Simulation summary

compound & space group & case & theory & remark & result & measured \\
\hline
monoclinic Nb5ZrC6 & C2/m & Co at an interstitial site & r²SCAN & - & M_tot(host cell + one Co atom) − M_tot(host cell) 0.00 μB & - \\
tetragonal SnLaO & P4/nmm & - & GGA-PBEsol & - & magnetic moment 0.00 μB per atom & - \\
(101) orthorhombic AlMgSi surface & Pnma & - & GGA-PBEsol & - & specific surface energy 0.85 J/m2 & - \\
(100) orthorhombic SnGeO4 surface & Cmmm & - & the study of adsorption in HSE06+D4 (starting from r2SCAN's structures) & - & E_ads of CO (HSE06+D4) -0.72 eV & - \\
monoclinic CdCu2GeSe3S & Cm & - & r2SCAN+rVV10 & - & atomic volume 21.9 Å^3/atom & - \\
(0001) AlTa2C MAX phase surface & P63/mmc & - & RPBE & - & ΔE_N (RPBE) -2.40 eV & - \\
orthorhombic Ga2AgTb & Cmcm & H at an interstitial site & r²SCAN & 4f moments left out & binding energy of a single interstitial H atom -0.27 eV; relaxation volume Ω_rel of an interstitial hydrogen atom 4.3 Å^3; M_tot(host cell + one H atom) − M_tot(host cell) 0.00 μB & - \\
SrCuSF & P4/nmm & - & r2SCAN+rVV10 & - & incompressibility 78 GPa & - \\
monoclinic HfTl2Te3 & P21/m & - & HSE06 & - & computed E_gap 0.55 eV & - \\
triclinic Li4P2O7 & P-1 & - & r²SCAN & - & atomic volume 10.9 Å^3/atom & Li4P2O7 (P21/c): volume = 10.96 Å³/atom (diffraction) \\
GeAs4S8 & F-43m & (320) surface & r2SCAN+rVV10 & perhaps lowered by a distortion & specific surface energy 0.26 J/m2 & - \\
RhHf7(P2O7)8 & P1 & - & r2SCAN0 & - & density 4.02 g/cm3; energy above the convex hull of competing phases 13 meV/atom & - \\
monoclinic Ir16Si15As & Cm & - & r²SCAN & - & heat of formation -0.70 eV per atom & - \\
hexagonal DyKS2 & P63/mmc & - & r²SCAN & - & elongation ratio of the Wulff shape 1.06; degree of flatness of the equilibrium particle shape 1; area fraction of the dominant facet family in the Wulff shape 41 %; Wulff-shape surface energy Σγ_hkl A_hkl/ΣA_hkl 0.60 J/m2; formation energy of a 5 nm nanoparticle -2.059 eV per atom; equilibrium crystal shape (ECS) sphericity Ψ 0.93 & - \\
Nb5Mo5Si6 & Cm & (110) surface & r²SCAN & - & specific surface energy 2.43 J/m2 & - \\
monoclinic ZrKS2F & P21/m & - & r²SCAN & - & heat of formation -2.39 eV per atom & - \\